Simulation summary

As measured, CrN (phase not stated) has an ordered moment of 2.36 μB (for Cr, 4.2 K, low-temperature distorted phase, neutron diffraction).
Q: What does PW91 give for CrN in I4/mmm?
A: The density of states within about 0.4 eV of the Fermi level is 0.492 states/eV per atom and the largest spin moment on one atom is 2.214 μB.

In the lab, unstrained TiO2 (anatase, I41/amd) shows a smallest direct gap of 3.98 eV (experiment quoted from earlier work).
Q: What does DFT (PBEsol) give for anatase TiO2 in I41/amd (+1.5% biaxial strain in the (001) plane)?
A: The computed smallest direct gap is 2.358 eV.

Q: What does DFT (PBE) give for B3As2Sb in P3m1?
A: The volume is 15 Å³ per atom.

Task: estimate the DFT (PBEsol) result for In3Ga3N4Sb2 in P3m1.
Answer: density 6.681 g/cm³, mean distance to the nearest neighbour 2.237 Å, lattice constant a 3.311 Å, lattice constant c 22.34 Å and mean distance from the N site to its 4 nearest neighbours 2.064 Å

Q: What does MS2 give for TaSbSe5 in I4mm?
A: The density of states within about 0.2 eV of the Fermi level is 0.440 states/eV per atom.

Q: What does PET-MAD-S 1.6 (machine-learned potential) give for Hg6PBi in P-6m2 (remark: doubtful: it includes the strain energy of another functional's geometry)?
A: The energy of formation is 0.3 eV per atom.

Q: What does DFT (PBEsol) give for Cu6SeTe5 in Cm?
A: The computed band gap is 0.0 eV.

Task: estimate the DFT (PBE) result for HfTi2VO8 in Pmmm (+2% uniaxial strain along [001]).
Answer: net moment 0.1 μB per atom

Q: What does r2SCAN meta-GGA give for ordered Ge0.5Si4.5C in Cm (+3% biaxial strain in the (010) plane, other dimensions held)?
A: The computed band gap is 0.0 eV.

Q: What does LAK give for TiWSi4 in Amm2 (remark: doubtful: it includes the strain energy of another functional's geometry)?
A: The energy of formation is 0.0 eV per atom.

Q: What does DFT (PBEsol) give for wilkmanite (Ni3Se4)?
A: The density of states within about 0.2 eV of the Fermi level is 0.544 states/eV per atom.

Task: estimate the r²SCAN+D3(BJ) result for BiSbSeTe2 in C2/m (+1.6% biaxial strain in the (100) plane).
Answer: longest distance from Sb to its first shell of neighbours 3.081 Å and strain normal to the (100) plane -1.821 %

Q: What does DFT (PBE) give for the zirconium tungsten telluride ZrWTe8 in P422 (+1% biaxial strain in the (110) plane)?
A: The density of states within about 0.2 eV of the Fermi level is 0.286 states/eV per atom.

Task: estimate the r²SCAN+rVV10 result for the zirconium titanium cobalt antimonide ZrTiCo2Sb2 in P-4m2 (remark: doubtful).
Answer: mean electron mass 1.73 electron masses

Q: What does SevenNet-0 (machine-learned potential) give for Mg6ZnS7 in R-3m?
A: The volume is 18 Å³ per atom.

Q: What does PBE0@PBE give for ordered Ge2.5Si0.5N4 in F-43m?
A: The computed smallest direct gap is 3.888 eV.